Formula & Symmetry & System & Theory & Result & experimental value \\
\hline
Mg2Ga2S5 & P-3m1, No. 164 & (0001) biaxial strain, ε_∥ = +2%, ε_⊥ = 0 & r2SCAN+D3(BJ) & E(ε) − E(0) 7.663 meV per atom; average of the two in-plane principal stresses (tension taken as positive) 3.107 GPa & - \\
TaCoSe5 & Cmcm, No. 63 & - & r²SCAN & calculated E_gap 0.00 eV & - \\
Zn3SnO & Pm-3m, No. 221 & - & r²SCAN & near-Fermi-level density of states (DOS, window half-width ≈ 0.2 eV) 0.347 states/eV per atom & - \\
Sr2Pt4AgAs3 & P-4m2, No. 115 & - & PET-MAD-S 1.6 (machine-learned potential) & minimum optical phonon frequency ω_min at the Γ point (imaginary modes negative) -31.51 cm^-1 & - \\
MgCuCl3 & R-3, No. 148 & - & HSE & calculated direct band gap 4.479 eV & - \\
Y3Rh2ZnAu2 & Ama2, No. 40 & - & vdW-DF-C09 & near-Fermi-level density of states (DOS, window half-width ≈ 0.4 eV) 0.593 states/eV per atom & - \\
Hf3Pb & Cmcm, No. 63 & - & HSE & calculated E_gap 0.00 eV & - \\
C10H6Te2 & P-1 & -2.4% biaxial strain in the (001) plane & r2SCAN+D4+SOC & hole eff. mass (directional harmonic avg.) 1.710 m₀ & - \\
La2YScO6 & P2_1/c, No. 14 & (001) biaxial strain, ε_∥ = +1.6%, ε_⊥ = 0 & HSE & average nearest-neighbour interatomic distance 2.208 Å; shortest Y nearest-neighbour distance 2.259 Å; maximum distance from Y to its first-shell neighbors 2.277 Å & - \\
Cu2HgSiS4 & I-42m & at 2 GPa & r²SCAN & electron effective mass 0.19 m₀ & - \\
zirconia (ZrO2) & Pbcn, No. 60 & - & LAK & calculated direct band gap 4.951 eV & ZrO2 (monoclinic, P21/c): smallest direct gap = 5.3 eV (electron energy loss spectroscopy) \\
CsScS2 & R-3m, No. 166 & - & MACE-MPA-0 (machine-learned potential) & atomic volume 26.3 Å³/atom & - \\
In7NAs3P3 & R3m, No. 160 & - & MACE-MPA-0 (machine-learned potential) & elastic constant C44 20.76 GPa; isotropic Poisson ratio (VRH) 0.335; Vickers hardness (empirical model) 3.579 GPa; polycrystalline longitudinal elastic wave velocity v_l 4.315 km/s; polycrystalline shear wave velocity 2.148 km/s; Debye temperature from elastic constants 241.6 K & - \\
MoPdSe4 & P2_1/c, No. 14 & - & SevenNet-0 (machine-learned potential) & heat of formation -0.32 eV atom⁻¹ & - \\
cobalt (Co) & Fm-3m, No. 225 & uniaxially strained by -1% along [001] & LDA & near-Fermi-level density of states (DOS, window half-width ≈ 0.2 eV) 1.324 states/eV per atom; average electron speed at the Fermi level 3.336 10⁵ m/s; degree of spin polarisation around E_F -46.72 %; highest spin moment of any atom 1.483 μB; E(ε) − E(0) 0.752 meV per atom; applied uniaxial stress (σ > 0 for tension) -2.207 GPa & Co (cubic close-packed (fcc), nanocrystalline, Fm-3m): ordered moment = 1.8 μB (film, 21.6 nm, for Co, 300 K, SQUID magnetometry) \\
SnGeS2Se2 & Cm & - & PET-MAD-S 1.6+D3(BJ) (machine-learned potential) & minimum optical phonon frequency ω_min at the Γ point (imaginary modes negative) 75.70 cm^-1 & - \\
BaNi2Ga & P63/mmc & - & r²SCAN & calculated E_gap 0.00 eV & - \\
MnBPb & P2_1/m, No. 11 & parallel spins & optB86b-vdW+SOC & net magnetic moment μ 0.72 μ_B/atom & - \\
Ba2SrAg3In9 & Fmm2, No. 42 & - & GGA-PBEsol & near-Fermi-level density of states (DOS, window half-width ≈ 0.4 eV) 0.431 states/eV per atom & - \\
GeTe2 & I4/mcm & - & r2SCAN-L & atomic volume 28.7 Å³/atom & - \\
Ag3ScGa2Se6 & I-4, No. 82 & - & PET-MAD-S 1.6 (machine-learned potential) & atomic volume 25.8 Å³/atom & - \\
UFe4C4 & I4/m, No. 87 & - & LDA & net magnetic moment μ 0.31 μ_B/atom & - \\
Ni4S & P-42_1c, No. 114 & - & SevenNet-l3i5 (machine-learned potential) & arithmetic mean of the Voigt and Reuss shear moduli 52.90 GPa; Hill Young's modulus E_H 142.6 GPa; elastic constant C11 222.3 GPa; elastic constant C12 123.7 GPa; elastic constant C13 121.9 GPa; elastic constant C33 227.8 GPa & - \\
SrPbMo2O8 & I-4, No. 82 & uniaxially strained by +0.8% along [001] & GLLB-SC & calculated E_gap 4.88 eV & - \\